First-principles data

trigonal GeAs₄STe₆ [P3̄m1] was studied in rVV10, where its formation energy equals -0.04 eV/atom.
Within PBEsol+D3, Bi2O2Te [I4/mmm] is found to have a density of states within about 0.4 eV of the Fermi level of 0.082 states/eV per atom.
HgScAu2Si2 [P-6m2] (+4.5% biaxial strain in the (0001) plane) was studied in PET-OMAD-S (machine-learned potential), where its volume equals 18.3 Å³/atom.
tetragonal intermetallic PtPdCuSn [I4̄m2] was studied in rev-vdW-DF2, where its calculated band gap equals 0.00 eV.
tetragonal intermetallic Au₄Cr [I4/m] was studied in PBEsol (remark: not the ground state), where its lowest optical phonon at the zone centre (negative if imaginary) equals 73.34 cm⁻¹.
Within HSE06, double perovskite Sr₂AlTaO₆ [Fm3̄m] ([001] axis strained uniaxially by +2.4%) is found to have a volume of 11.9 Å³/atom.
Within LDA, rhombohedral yttrium bromide (YBr₃) [R3̄] (remark: doubtful: it includes the strain energy of another functional's geometry) is found to have a formation energy of -2.20 eV/atom. Experimentally, it has a formation enthalpy of -845.6 kJ/mol (298 K, solution calorimetry in 4 N HX).
Within r²SCAN, trigonal magnesium zinc oxide (MgZn₂O₃) [P3m1] (+2% (0001) biaxial strain) is found to have a strain normal to the (0001) plane of -1.479 %.
orthorhombic cesium magnesium silver selenide (CsMgAgSe₂) [Cmme] was studied in SevenNet-0 (machine-learned potential) (remark: without LO-TO splitting), where its highest zone-center phonon equals 271 cm-1.
rhombohedral In₂PSb [R3m] was studied in N12, where its formation energy equals -0.05 eV/atom.
Within PET-OMat-S (machine-learned potential), cubic intermetallic HfCuZn₂ [F4̄3m] is found to have a formation energy of -0.16 eV/atom.
Within WC, Co2AgAl [P3m1] is found to have a calculated band gap of 0.00 eV.
Within PBEsol, tetragonal intermetallic HfZr₃Cu₂ [P4mm] is found to have a resistivity at 300 K of 30.6 μΩ cm.
Within PBEsol, rhombohedral sodium magnesium mercury fluoride (Na₂MgHgF₆) [R3] ([11̄00] axis strained uniaxially by +0.5%) is found to have an energy relative to the unstrained cell of 0.059 meV/atom and a uniaxial stress, positive in tension of 0.283 GPa.
Within HSE06, tetragonal intermetallic SrAg₃Ga [I4mm] (remark: without LO-TO splitting) is found to have a highest zone-center phonon of 184 cm-1.
Within BLYP, orthorhombic intermetallic MoNi₃ [Pmmm] is found to have a density of states within about 0.2 eV of the Fermi level of 1.024 states/eV per atom and a mean Fermi velocity of 2.986 10⁵ m/s.
LuAuOS [Cmme] was studied in RS-DDH, where its calculated band gap equals 0.97 eV.
orthorhombic Cs₄Au₂PAs [Amm2] was studied in PBEsol (remark: doubtful), where its static dielectric constant equals 15.1.
Within HSE06+D3(BJ), rhombohedral tin sulfide (SnS₂) [R3̄m] (+4.5% [11̄00] uniaxial strain, lateral dimensions fixed) is found to have a calculated smallest direct gap of 2.431 eV, an energy relative to the unstrained cell of 18.26 meV/atom and a uniaxial stress, positive in tension of 5.697 GPa. When unstrained SnS2 (CdI2 type, P-3m1) is measured, the smallest direct gap is 2.88 eV (single crystal, forbidden direct transitions, optical absorption).
rhombohedral yttrium scandium gallium nitride (Y₂ScGaN₄) [R3m] was studied in PBEsol, where its static dielectric constant equals 59.0.
Within HSE06, tetragonal barium strontium sulfide (BaSr₃S₄) [P4/mmm] (pressurized to 2 GPa) is found to have a volume of 27.9 Å³/atom.
hexagonal Ta₄SbC₂As [P6̄m2] was studied in r²SCAN, where its density of states within about 0.2 eV of the Fermi level equals 0.389 states/eV per atom.
Within MS2, tetragonal intermetallic Zn₃Ga [I4/mmm] is found to have a density of states within about 0.2 eV of the Fermi level of 0.293 states/eV per atom and a mean Fermi velocity of 14.21 10⁵ m/s.
Within MS0, tetragonal CdZn₂S₂Se [I4̄m2] (pressurized to 2 GPa) is found to have a volume of 22.0 Å³/atom.